DFT results

LaPt2B in P6222, +1.5% biaxial strain in the (0001) plane / PET-OMAD-S (machine-learned potential) / volume 17 Å³/atom; vs experimental value: unstrained LaPt2B (P6222): volume = 17.38 Å³/atom (diffraction)
RbCuAlN2 in P-4m2, +1% biaxial strain in the (001) plane / DFT-PBEsol / lattice constant a 3.678 Å / lattice constant c 6.196 Å / density 4.042 g/cm³ / mean distance to the nearest neighbour 2.179 Å / shortest distance from Cu to its first shell of neighbours 1.968 Å / longest distance from Cu to its first shell of neighbours 1.968 Å
N2TaTi in P4/mmm, +2.4% biaxial strain in (001), no Poisson relaxation / DFT (LDA) / lowest optical phonon at the zone centre (negative if imaginary) 145.8 cm⁻¹
SnSi2O6 in C2, on the lattice of TiSi2O6 / PBE+SOC / mean electron effective mass 0.63 m_e
MnTe in P6_3/mmc, (0001) biaxial strain, ε = +1.2% / SevenNet-0 (machine-learned potential) / volume 24 Å³/atom; vs experimental value: unstrained MnTe (Fm-3m): volume = 26.73 Å³/atom (diffraction)
tetrataenite (FeNi), under uniaxial strain of +1% in the [001] direction / DFT-PBEsol / lowest optical phonon at the zone centre (negative if imaginary) 208.7 cm⁻¹
CaO2SeTi in P3m1 / DFT-r2SCAN (remark: doubtful: it includes the strain energy of another functional's geometry) / formation energy -2.7 eV/atom
BaCaMg4P4 in P2/m / rSCAN / volume 23 Å³/atom
O4PaY in I4_1/amd, (001) biaxial strain, ε = +4.5% / DFT-r2SCAN / static dielectric constant 32
In2SeTe in Cm / PBE+D4 / volume 33 Å³/atom
Ga2SeTe in R3m, (0001) biaxial strain, ε = +1% / HSE06@PBE / calculated band gap 0.3 eV; vs experimental value: GaTe0.5Se0.5 (alloy, monoclinic, C2/m): band gap = 1.8 eV (nanostructure, photoluminescence)
antifluorite K2Se in Fm-3m, +3% biaxial strain in the (001) plane, other dimensions held / DFT-r2SCAN (remark: doubtful) / hole mass (harmonic mean over directions) 3.261 m_e
F6HgNi3O in Cmc2_1 / PBE+U / formation energy -1.7 eV/atom
cubic SrSnO3 in Pm-3m, -2% uniaxial strain along [111] / DFT-PBEsol / volume 13 Å³/atom; vs experimental value: unstrained SrSnO3 (Pnma): volume = 13.13 Å³/atom (diffraction)
AgAl3 in C2/m, (001) biaxial strain, ε = +0.8% / DFT (LDA) (remark: doubtful: the k-mesh, or the interpolation on it, may be too coarse) / density of states within about 0.2 eV of the Fermi level 0.315 states/eV per atom
NbP2Ta in Pmm2, shear strain of +5.4% between the [001] and [010] directions / rev-vdW-DF2 / density of states within about 0.2 eV of the Fermi level 0.212 states/eV per atom / energy relative to the unstrained cell 28.18 meV/atom / shear stress 10.37 GPa